DFT results

Calculations on substitutional Cu on the Mg site in ordered Mg0.75Zn0.25O in Pm-3m, #221 (site fraction 1/12) with r²SCAN yield a substitution energy of 5.02 eV. In the lab, bulk AgCuS (room-temperature orthorhombic (beta), Cmc21) shows a band gap of 1.25 eV (powder, 300 K, diffuse reflectance). Calculations on the (100) surface of AgCuS in Cmcm (7.8 Å film) with r²SCAN yield a calculated VBM–CBM gap of 1.73 eV. With PBEsol, we obtain for Zn substituting for Si in WSi2 in Immm (under -0.5% of biaxial strain in the (100) plane, 1 in 18) a substitution energy of 1.25 eV. Calculations on the (11-20) facet of ordered MgS0.25Se0.75 in P-6m2, #187 (thickness t = 6.7 Å) with PBEsol yield an E_vac − E_VBM of 5.56 eV. With PET-OMat-S (machine-learned potential), we obtain for the (11-20) facet of CdSnPAs in R3m, #160 (thickness t = 8.5 Å) an E_surf of 0.34 J m⁻². With r²SCAN, we obtain for the (110) facet of sinoite (Si2N2O) (thickness t = 9.4 Å) a CBM depth below vacuum of 2.67 eV. Calculations on ZrTi2N3 in Immm with r²SCAN yield a D(E) averaged from about 0.2 eV below to about 0.2 eV above EF of 0.417 states/eV per atom. Calculations on HfSiC2 in P3m1, #156 with RPBE yield a calculated largest gap near EF of 0.830 eV and a calculated energy gap between occupied and unoccupied states of 0.830 eV. Calculations on the (001) surface of Na2FeCdAs2 in P-4m2 (7.2 Å film) with PBEsol yield an E_surf of 0.24 J m⁻². Calculations on Li2CaNb2O7 in Cmcm, #63 with PBEsol yield an atomic volume of 11.4 Å³/atom. With PBEsol, we obtain for AuBr in Fddd (under +2% of biaxial strain in the (110) plane) a calculated largest gap near EF of 1.963 eV and a calculated energy gap between occupied and unoccupied states of 1.963 eV. Calculations on the (001) facet of η-AuSn4 in Ccce, #68 (thickness t = 13.1 Å) with PET-OMat-S (machine-learned potential) yield an E_surf of 0.41 J m⁻². With PBEsol, we obtain for the (100) facet of Li2GeO3 in Cmc2_1, #36 (thickness t = 14.5 Å) (remark: doubtful: it includes the strain energy of another functional's geometry) an E_surf of 0.60 J m⁻². With PBEsol, we obtain for the (11-20) facet of Ti2CN in R-3m, #166 (thickness t = 6.0 Å) (remark: doubtful) a D(E) averaged from about 0.2 eV below to about 0.2 eV above EF of 0.542 states/eV per atom. When PdSi (Pnma) is measured, the formation enthalpy is -54 kJ/mol, or -0.28 eV/atom. With MACE-MPA-0 (machine-learned potential), we obtain for MnP-type PdSi an E_form of -0.55 eV atom⁻¹. Calculations on an atomically thin sheet of ordered In0.5Ga0.5S0.25Se0.75 in Cm, #8 (thickness 1 layer) with PBE+D3 yield a cleavage energy of 0.30 J m⁻². With r²SCAN, we obtain for a neutral vacancy on the S sublattice (next to 2 Mo and 1 Re) in MoReS2Te2 in Imm2, #44 (24-atom supercell) a D(E) averaged from about 0.4 eV below to about 0.4 eV above EF of 0.396 states/eV per atom. With PBE, we obtain for the (001) facet of Hf2ZrC3 in Immm, #71 (thickness t = 14.9 Å) a work function of 3.63 eV. Calculations on a sheet of PbO in Pmn21 (4 layers) with r²SCAN+rVV10 yield an E_vac − E_VBM of 4.80 eV. With r²SCAN, we obtain for CsAuICl2 in Fmmm, #69 (remark: doubtful: it includes the strain energy of another functional's geometry) an E_form of -1.16 eV atom⁻¹. Calculations on the (110) facet of L21 NbRu2Al (thickness t = 6.4 Å) with LDA yield an E_surf of 2.90 J m⁻². With PBEsol, we obtain for TiCoSi in Pnma, #62 an atomic volume of 12.6 Å³/atom. With PBE+D2, we obtain for the (110) surface of zinc-blende SiGe in F-43m (5.9 Å film, hydrogen-capped) an E_vac − E_VBM of 4.70 eV. Calculations on B substituting for Sn in MgSnSb2 in R3m (1 in 7) with r²SCAN yield a cell length a of 4.533 Å, a length of lattice vector c of 22.45 Å, a mean dopant–neighbour distance over the 4 closest atoms of 2.366 Å and a relative change in mean atomic volume of -4.371 %. Calculations on neutral antisite Si on the Ti sublattice (site 1 of 2) in Ti5SiN8 in I-4, #82 (relative to the pure elements, supercell of 28 atoms) with PET-OMat-S (machine-learned potential) yield a formation energy of 0.81 eV. Calculations on sulvanite-type Cu3TaS4 with PBEsol yield an E_form of -0.63 eV atom⁻¹. With PET-OMat-S (machine-learned potential), we obtain for a neutral vacancy on the Si sublattice (site 6 of 6) in Si6CGe5 in P3m1, #156 (relative to the pure elements, supercell of 36 atoms) a formation energy of 2.89 eV. Calculations on TaPb2SiGe4 in P-42m, #111 with r²SCAN (remark: doubtful: the cell and its end members may not have kept one structure) yield a mixing energy relative to Pb3SiGe4 and Ta3SiGe4 in the P-43m structure of 18.52 meV atom⁻¹. With PBE+D3(BJ), we obtain for ordered W0.5Mo0.5STe in Pm, #6 a cell length a of 6.247 Å, a cell parameter along the b axis of 3.188 Å, a length of lattice vector c of 12.98 Å and a conventional unit cell angle β of 100.1 deg. With PBE, we obtain for the (110) facet of Ni2MnFe in P4/mmm, #123 (thickness t = 7.4 Å) a highest spin moment of any atom of 3.942 μ_B. Calculations on As substituting for P (4-fold site) in BaPd2P2 in Fmmm (1 in 12) with rev-vdW-DF2 yield a D(E) averaged from about 0.4 eV below to about 0.4 eV above EF of 0.386 states/eV per atom. Experimentally, AlH3 (Pnnm) has a volume of 9.52 Å³/atom (293 K, diffraction). With PBE, we obtain for AlH3 in R-3c, #167 an atomic volume of 8.6 Å³/atom.